According to PBEsol, CsK2ScP2O8 [P-3m1] (uniaxial strain ε = +2.4% along [11-20]) has a volume per atom of 14.7 Å^3/atom. Measurements on unstrained CsK2ScP2O8 (P-3m1) find a volume of 14.72 Å³/atom (293 K, diffraction).
According to r²SCAN, InAl2NSb2 [Imm2] has a volume per atom of 23.4 Å^3/atom.